Simulation summary

antiperovskite SnY3C by r²SCAN (remark: doubtful: two programs disagree under PBEsol) → total EPC strength λ 0.268
sodium strontium aluminum hydride (NaSrAlH6) in F-43m by OFR2 → enthalpy of formation -0.36 eV atom⁻¹
calcium gallium oxide (Ca4Ga6O13) in I-43m by HSE06 → enthalpy of formation -2.36 eV atom⁻¹
lithium silver gallium telluride (LiAgGa2Te4) in I-4, under uniaxial strain of +3.6% in the [110] direction by vdW-DF3-opt1 → energy relative to the unstrained structure 4.240 meV/atom, axial stress under uniaxial loading (tensile positive) 1.287 GPa
tantalum indium sulfide (TaInS2) in P-6m2, under uniaxial strain of -1.2% in the [0001] direction by TM → average DOS within approximately ±0.2 eV of the Fermi level 0.315 states/eV per atom, average vF 4.790 10⁵ m/s, energy relative to the unstrained structure 1.454 meV/atom, axial stress under uniaxial loading (tensile positive) -1.831 GPa
B2 IrAl in Pm-3m by LDA → average DOS within approximately ±0.2 eV of the Fermi level 0.260 states/eV per atom, average vF 3.731 10⁵ m/s
V-Cu compound V5Cu in P2/m by r²SCAN → mean atomic volume 13.0 Å³/atom
B1 GaN, +3% isotropic strain within the (110) plane by r²SCAN → mean atomic volume 9.8 Å³/atom [expt.: unstrained GaN (P63mc): volume = 11.52 Å³/atom (diffraction)]
ordered Sn0.25Ge0.75 in P-4m2, -0.5% isotropic strain within the (001) plane by TPSS → average DOS within approximately ±0.2 eV of the Fermi level 0.060 states/eV per atom, energy relative to the unstrained structure 0.373 meV/atom, average in-plane normal stress (+ tensile, − compressive) -0.465 GPa
HfTaCSb in P-6m2 by HSE03+SOC → calculated electronic band gap 0.00 eV
LuNaSSe in R-3m by PET-OMAD-S (machine-learned potential) → single-crystal elastic constant C11 65.59 GPa, single-crystal elastic constant C12 58.31 GPa, single-crystal elastic constant C13 32.60 GPa, single-crystal elastic constant C33 58.14 GPa, single-crystal elastic constant C44 23.55 GPa
Mg6GaSn in P4/mmm by HSE03 → average DOS within approximately ±0.2 eV of the Fermi level 0.302 states/eV per atom